First-principles data

[PBE] CsRbO2 in Imm2, orthorhombic, (100) slab, 10.5 Å thick: calculated minimum vertical band gap = 0.889 eV
[HSE06@PBE] InGaSe2 in Pm, monoclinic: calculated minimum vertical band gap = 1.127 eV
[r2SCAN] Sn2S3Se in C2/m, monoclinic, isolated sheet, 2 monolayers: calculated minimum vertical band gap = 1.492 eV
[TPSS] BN in Fmm2, orthorhombic, isolated sheet, 1 layer thick: calculated minimum vertical band gap = 4.828 eV [experiment: BN (hexagonal (layered), P63/mmc): smallest direct gap = 6.42 eV (film, 300 K, photocurrent excitation spectroscopy)]
[PBE] GeSiO4 in Pc, (010) surface, 7.1 Å film: calculated minimum vertical band gap = 2.971 eV
[HSE06@PBE] Al2O3 in R3m, rhombohedral, (11-20) slab, 7.5 Å thick: calculated minimum vertical band gap = 5.094 eV [experiment: bulk Al2O3 (sapphire, R-3c): band gap = 8.86 eV (perpendicular orientation)]
[r²SCAN+SOC] In4Te2SeS in Pm, monoclinic: calculated minimum vertical band gap = 0.613 eV
[PBEsol] Ga3AlP3As in Cm, monoclinic, (010) slab, 9.8 Å thick: calculated minimum vertical band gap = 1.322 eV
[PBE0@PBE] Al3PN2 in Cmc2_1, orthorhombic, (110) slab, 15.1 Å thick: calculated minimum vertical band gap = 4.302 eV
[HSE06@PBE] LiSbSe2 in Cm, monoclinic, (010) slab, 5.7 Å thick: calculated minimum vertical band gap = 1.279 eV
[HSE06] Pb4SnSe4Te in R3m, rhombohedral: calculated minimum vertical band gap = 0.558 eV [experiment: Pb4SnSe4Te (alloy, Fm-3m): band gap = 0.14 eV (300 K, handbook value)]
[HSE03] In3P2As in P3m1, trigonal: calculated minimum vertical band gap = 0.857 eV
[PBEsol] Pb2O3 in Cmcm, (010) surface, 22.2 Å film: calculated minimum vertical band gap = 1.192 eV
[PBEsol] KScO2 in R-3m, rhombohedral, (11-20) slab, 6.4 Å thick: calculated minimum vertical band gap = 2.872 eV
[PBE] rutile HfO2, (100) slab, 9.6 Å thick: calculated minimum vertical band gap = 4.266 eV [experiment: bulk HfO2 (phase not stated): smallest direct gap = 5.9 eV]
[PBE+D3(BJ)] orthorhombic Cu2GeSe3, (100) slab, 4.0 Å thick: calculated minimum vertical band gap = 0.654 eV [experiment: bulk Cu2GeSe3 (Imm2): band gap = 0.78 eV]